AlGa₅N₆ (space group P3m1) was studied in LDA (remark: doubtful: it includes the strain energy of another functional's geometry), where its formation enthalpy equals -0.87 eV/atom.
Within r2SCAN, Lu₂O₃ (space group P-3m1) is found to have a calculated band gap E_g of 4.50 eV. As measured, Lu2O3 (Ia-3) has a band gap of 5.5 eV (optical edge).